Computed values

1. CsPb₂BiSe₂S₂ (space group R3̄m): r2SCAN+rVV10 mean atomic volume 30 Å3/atom
2. KGe₅P₇ (space group P2/m): r2SCAN+rVV10 mean atomic volume 22 Å3/atom
3. Y₂Co₃Ga (space group P6₃/mmc): DFT (r2SCAN) mean atomic volume 17 Å3/atom
4. NaCu₃Ti₄O₁₂ (space group P1̄): DFT (r2SCAN) mean atomic volume 10 Å3/atom
5. Hf2V4Al3C3 (space group C2/c): DFT (r2SCAN) mean atomic volume 13 Å3/atom
6. LiLaLuBiO6 (space group P21): DFT (r2SCAN) mean atomic volume 13 Å3/atom
7. MgB₁₀N₁₀ (space group P3m1): DFT (r2SCAN) mean atomic volume 6 Å3/atom
8. Y₄Rh₃Pt₉ (space group R3̄m): DFT (r2SCAN) mean atomic volume 18 Å3/atom
9. NaBaB₃O₆ (space group C222₁): DFT (r2SCAN) mean atomic volume 13 Å3/atom
10. rubidium niobate (RbNbO₃) (space group R3m): DFT (r2SCAN) mean atomic volume 14 Å3/atom [measured: RbNbO3 (P-1): volume 17.27 Å³/atom (diffraction)]
11. V₄Ir (space group I4/m): DFT (r2SCAN) mean atomic volume 13 Å3/atom
12. CaAg2(CO3)2 (space group R-3): DFT (r2SCAN) mean atomic volume 13 Å3/atom
13. Ba₇I₂F₁₂ (space group P6̄): DFT (r2SCAN) mean atomic volume 21 Å3/atom
14. fcc calcium metal (space group Fm3̄m): DFT (r2SCAN) mean atomic volume 43 Å3/atom [measured: volume 43.34 Å³/atom (diffraction)]
15. Na2LiTl3Cu2In2S10 (space group C2): DFT (r2SCAN) mean atomic volume 24 Å3/atom
16. Ru3IrTe8 (space group R-3): DFT (r2SCAN) mean atomic volume 22 Å3/atom